Calculated properties

DFT (PBE) gives HfO4Si [F-43m] (+2% equibiaxial strain in (111)) a static permittivity of 3.9. In experiments on unstrained HfO4Si (I41/amd), the static permittivity is 9.71 (powder, LCR meter at 1 MHz). DFT (PBEsol) predicts that AlGaN3Sc [I4mm] (-1% equibiaxial strain in (001)) (remark: doubtful) has a static permittivity of 50.7. DFT (PBEsol) predicts that KCaCO3F [P-6m2] has a static permittivity of 8.4. DFT (PBEsol) gives Al8As7Sb [Pm] (+2% biaxial strain in the (001) plane, other dimensions held) (remark: doubtful) a static permittivity of 12.3. DFT (PBEsol) predicts that Mg3Ag2Se4 [P-43m] (remark: doubtful) has a static permittivity of 12.4. DFT (PBE) predicts that zinc-blende AlAs [F-43m] (-3% biaxial strain in the (001) plane) has a static permittivity of 11.4. As measured, unstrained AlAs (F-43m) has a static permittivity of 10.06 (300 K, derived from the measured refractive index). DFT (PBE) gives LiNaNb2S6 [R3] (remark: doubtful) a static permittivity of 48.2. DFT (PBE) predicts that AlAsInP [Pmm2] (at 1.5 GPa) (remark: doubtful) has a static permittivity of 13.1. DFT (PBEsol) predicts that NaAsF6 [Fm-3m] (on the lattice of NaSbF6) has a static permittivity of 4.9. DFT (PBEsol) gives Ga3AsP2O12 [C2] (-0.8% biaxial strain in the (100) plane) a static permittivity of 6.1. DFT (PBEsol) gives α-GaN a static permittivity of 10.5. When GaN (P63mc) is measured, the static permittivity is 9 (300 K). DFT (PBEsol) gives 4H-SiC [P63mc] (at 6 GPa) a static permittivity of 10.4. Measurements on SiC (4H, P63mc) find a static permittivity of 10 (298 K, undoped). DFT (PBEsol) predicts that GeSi3C4 [P3m1] has a static permittivity of 10.7. DFT (PBEsol) predicts that TlSe-type InKS2 [I4/mcm] has a static permittivity of 9.3. DFT (PBEsol) gives AlGa3P4 [P-4m2] a static permittivity of 12.2. DFT (PBE) gives CdO4Rh2 [Fd-3m] (remark: doubtful) a static permittivity of 13.2.